We ran PBEsol on beta-cristobalite SiO2 (I-42d) (at 2 GPa) (remark: without LO-TO splitting) and found that its top zone-centre optical mode is 1081 cm^-1. As measured, SiO2 (P42/mnm) at ambient pressure has a highest zone-centre phonon of 966.2 cm⁻¹ (Raman). We ran MACE-MPA-0+D3(BJ) (machine-learned potential) on MgZnTe2 (P-4m2) (-3% biaxial strain in the (001) plane) and found that its volume is 30.2 Å³/atom. When half-Heusler YNiSb (+2.4% biaxial strain in the (001) plane) is calculated with PBEsol, the volume is 21.3 Å³/atom. In experiments on unstrained YNiSb (F-43m), the volume is 20.96 Å³/atom (diffraction). We ran PBEsol on NaNCO (R3m) (remark: without LO-TO splitting) and found that its top zone-centre optical mode is 2268 cm^-1.